DFT results

Within PBEsol, TiSb4 [Cmmm] is found to have an average volume per atom of 26 Å³/atom. LuCuSi [P63/mmc] was studied in PET-MAD-S 1.6 (machine-learned potential), where its average volume per atom equals 17 Å³/atom. When it is measured, the volume is 17.33 Å³/atom (diffraction). HgAl2Ga2Sb4Te [Pm] was studied in PBEsol, where its average volume per atom equals 30 Å³/atom. Within r²SCAN, CoPt2Ni [R-3m] is found to have an average volume per atom of 13 Å³/atom. HfIrCoAl [I-4m2] was studied in PBEsol, where its average volume per atom equals 15 Å³/atom. Within r²SCAN, V3Ni2 [Fmmm] is found to have an average volume per atom of 12 Å³/atom. TiIrZn2 [F-43m] was studied in PET-MAD-S 1.6 (machine-learned potential), where its average volume per atom equals 14 Å³/atom. Within PET-MAD-S 1.6 (machine-learned potential), CaZn3Al [I4mm] is found to have an average volume per atom of 19 Å³/atom. Within r²SCAN, Ir3Co4 [R-3m] is found to have an average volume per atom of 13 Å³/atom. Within PBEsol, K3LaF6 [C2/m] is found to have an average volume per atom of 20 Å³/atom. In4GaP4Sb [Imm2] was studied in PBEsol, where its average volume per atom equals 26 Å³/atom. Within PBEsol, La3Ni3Ge2 [Cmcm] is found to have an average volume per atom of 21 Å³/atom. Within PBEsol, W2MoCo3 [Pmm2] is found to have an average volume per atom of 13 Å³/atom. Within MACE-MPA-0 (machine-learned potential), GdNi4Si [Cmmm] is found to have an average volume per atom of 14 Å³/atom. Within EAM (force field), Ti5Co4Al [P4/mmm] (remark: doubtful: it relaxed to a cell whose proportions differ from the given one's by over 8%) is found to have an average volume per atom of 15 Å³/atom. Within PET-OMAD-S (machine-learned potential), HfZrV2C3N [P2/m] is found to have an average volume per atom of 10 Å³/atom. Within r2SCAN+rVV10, La3LuCr4C2Si4 [Amm2] is found to have an average volume per atom of 18 Å³/atom. Within PBEsol, Fe5Ge3 [Im-3m] is found to have an average volume per atom of 11 Å³/atom. SnZn3S4 [P-43m] was studied in LDA, where its average volume per atom equals 22 Å³/atom. Within r²SCAN, Ga2B3P5 [Cm] is found to have an average volume per atom of 15 Å³/atom. ZrNbIr10 [C2/m] was studied in MACE-MPA-0 (machine-learned potential), where its average volume per atom equals 15 Å³/atom. Within r2SCAN+rVV10, Ti3FeIr2 [P4/mmm] is found to have an average volume per atom of 14 Å³/atom. Y7Ir2Te2 [Imm2] was studied in PBEsol, where its average volume per atom equals 26 Å³/atom. Within vdW-DF-C09, ordered AlP0.5Sb0.5 [Pmn21] is found to have an average volume per atom of 25 Å³/atom.